{"compound": "cubic LaAlO3", "space_group": "No. 221", "system": "(111) in-plane biaxial strain of -1.2%", "method": "rSCAN", "directionally averaged hole effective mass (harmonic mean) [m0]": 0.910}
{"compound": "SnSi3Ge4", "space_group": "Amm2", "system": "-3% biaxial strain in the (001) plane, other dimensions held", "method": "DFT (PBE)", "remark": "without LO-TO splitting", "highest Γ-point phonon frequency [cm^-1]": 407}
{"compound": "hexagonal La2O2S", "space_group": "No. 164", "method": "DFT (PBEsol)", "frequency of the lowest Γ-point optical mode (negative values denote imaginary frequencies) [cm^-1]": 105.8, "average high-frequency dielectric constant": 5.381, "long-wavelength index of refraction (isotropic average)": 2.320, "ne − no": 0.009, "lab value": "electronic permittivity = 4.67, refractive index = 2.21"}
{"compound": "CsKCl2", "space_group": "R-3m", "system": "at 6 GPa", "method": "HSE06@PBE", "computed E_gap [eV]": 6.53}